Simulation summary

When SrMgSn (Pnma) is calculated with N12, the atomic volume is 28.5 Å3/atom. In the lab, it shows a volume of 29.35 Å³/atom (diffraction).

When HfFeCoGa (F-43m) is calculated with LDA, the electronic density of states near the Fermi level (within about 0.2 eV) is 0.196 states/eV per atom and the Fermi velocity averaged over the Fermi surface is 2.556 10⁵ m/s.